Q: What does PET-OMAD-S (machine-learned potential) give for Sc2SbS (No. 59) (remark: without LO-TO splitting)?
A: The highest zone-center phonon frequency is 290 cm-1.

Task: estimate the PET-OMat-S (machine-learned potential) result for NbIr2 (Fd-3m) (remark: without LO-TO splitting).
Answer: highest zone-center phonon frequency 273 cm-1

Q: What does MACE-MPA-0 (machine-learned potential) give for BiIn2FeO6 (No. 146) (remark: not the ground state; without LO-TO splitting)?
A: The highest zone-center phonon frequency is 554 cm-1.

Task: estimate the SevenNet-0 (machine-learned potential) result for Ga3AlNP3 (Amm2) (remark: without LO-TO splitting).
Answer: highest zone-center phonon frequency 376 cm-1

Q: What does PET-OMat-S (machine-learned potential) give for Sr2Ti2Sb2OF2 (I4/mmm) (remark: without LO-TO splitting)?
A: The highest zone-center phonon frequency is 474 cm-1.

Task: estimate the PBEsol result for yttrium arsenate (No. 141) (remark: without LO-TO splitting).
Answer: highest zone-center phonon frequency 642 cm-1
In experiments on it, the highest zone-centre phonon is 896 cm⁻¹ (Raman).

Q: What does r2SCAN give for Sr2Ni3ZnGa4 (No. 115) (remark: without LO-TO splitting)?
A: The highest zone-center phonon frequency is 215 cm-1.

Q: What does PBEsol give for CrNiCo4Al2 (No. 166) (remark: without LO-TO splitting)?
A: The highest zone-center phonon frequency is 364 cm-1.

Task: estimate the PET-MAD-S 1.6 (machine-learned potential) result for ordered Sn0.2Ge0.8S (No. 71) (remark: without LO-TO splitting).
Answer: highest zone-center phonon frequency 232 cm-1

Q: What does PBEsol give for Na2HgSnSe4 (No. 121) (remark: without LO-TO splitting)?
A: The highest zone-center phonon frequency is 237 cm-1.

Q: What does PET-OMat-S (machine-learned potential) give for FeZn12 (Im-3) (remark: without LO-TO splitting)?
A: The highest zone-center phonon frequency is 218 cm-1.

Q: What does PET-OMat-S (machine-learned potential) give for RbNa2MnO4 (No. 82) (remark: without LO-TO splitting)?
A: The highest zone-center phonon frequency is 737 cm-1.